DFT results

| crystal | space group | case | functional | result | experiment |
|---|---|---|---|---|---|
| SnGeSeTe | Pmn21 | -0.75% uniaxial strain along [100] | GLLB-SC | direction-averaged hole mass mh (harmonic mean) 0.209 m₀ | - |
| CsSnBr2I | Amm2 | -1% uniaxial strain along [001] | PBE+D3(BJ) | volume per atom 42.4 Å^3/atom | - |
| L10 FeNi | - | -3% strain applied along the [110] axis | r2SCAN | total magnetic moment per atom 1.75 μ_B/atom | unstrained Fe0.5Ni0.5 (alloy, Fm-3m): saturation moment per atom = 1.69 μB (experimental value quoted from Swartzendruber et al.) |
| marcasite FeTe2 | - | - | PBEsol | volume per atom 20.4 Å^3/atom | volume = 21.44 Å³/atom (diffraction) |
| ordered Cs0.5Na0.5F | P4/mmm | - | PBE | effective mass of electrons 0.54 m₀ | - |
| Fe3Ni3C2 | C2 | -1.5% strain applied along the [001] axis | PBEsol | volume per atom 9.6 Å^3/atom | - |
| ordered EuS0.5Te0.5 | P4/mmm | - | r2SCAN | mean Fermi velocity ⟨vF⟩ 1.385 10⁵ m/s; maximum spin magnetic moment on a single atom 6.864 μB | - |
| Cd3HgSTe3 | Ima2 | - | revPBE+D3 | effective mass of electrons 0.07 m₀ | - |